| compound | space group | system | theory | remark | result | measured |
|---|---|---|---|---|---|---|
| 211 MAX phase AlTi2C | - | - | DFT (PBE) | - | density 4.003 g/cm³; mean distance to the nearest neighbour 2.304 Å; lattice constant a 3.066 Å; lattice constant c 13.73 Å; mean distance from the Ti site to its 3 nearest neighbours 2.108 Å | density = 4.1 g/cm³ (211 MAX phase), a = 3.063, c = 13.645 Å (powder, X-ray diffraction) |
| bismuth telluride | R-3m | (0001) in-plane biaxial strain of -0.75% | DFT (PBEsol) | doubtful: the gap is so narrow that the bands may be inverted | hole mass (harmonic mean over directions) 0.056 m_e | unstrained Bi2Te3 (R-3m): hole mass = 0.21 m_e (300 K) |
| CuIr | P-6m2 | (0001) in-plane biaxial strain of +0.75% | DFT (PBEsol) | without LO-TO splitting | top optical phonon 250 cm⁻¹ | - |
| beta-silver mercury iodide | - | - | HSE06@PBE | - | calculated smallest direct gap 2.167 eV | Ag2HgI4 (I-4): band gap = 2.45 eV (nanostructure, diffuse reflectance) |
| Sn2RuPdLa | I-4m2 | under uniaxial strain of +1.6% in the [001] direction | PET-OMAD-S (machine-learned potential) | - | volume 21.9 Å³ per atom | - |
| SnHfS2Se2 | P3m1 | (0001) in-plane biaxial strain of -3% | DFT (PBEsol) | - | hole mass (harmonic mean over directions) 0.364 m_e | - |
| β-quartz silica | - | 2 GPa | DFT (PBE) | - | change in volume -1.484 % | - |
| W3Mn3Pt2 | P-6m2 | +1.5% biaxial strain in the (11-20) plane | DFT (PBEsol) | - | strain normal to the (11-20) plane -1.268 % | - |
| Co10Nb5TaC4 | P4/m | - | DFT (PBE) | - | energy of formation -0.04 eV per atom | - |
| spinel MnFe2O4 | Fd-3m | - | DFT (PBE) | - | volume 10.8 Å³ per atom | volume = 10.96 Å³/atom (diffraction) |
| Li4NCl | R-3m | (0001) in-plane biaxial strain of -3% | DFT (PBEsol) | - | lattice constant a 3.504 Å; lattice constant c 19.88 Å; density 1.821 g/cm³; mean distance to the nearest neighbour 2.047 Å; shortest distance from Cl to its first shell of neighbours 2.459 Å; longest distance from Cl to its first shell of neighbours 2.459 Å | unstrained Li4NCl (R-3m): a = 3.662, c = 19.772 Å (powder) |
| NbTaSe5 | Cm | under uniaxial strain of -1.5% in the [001] direction | MACE-MPA-0 (machine-learned potential) | - | volume 33.6 Å³ per atom | - |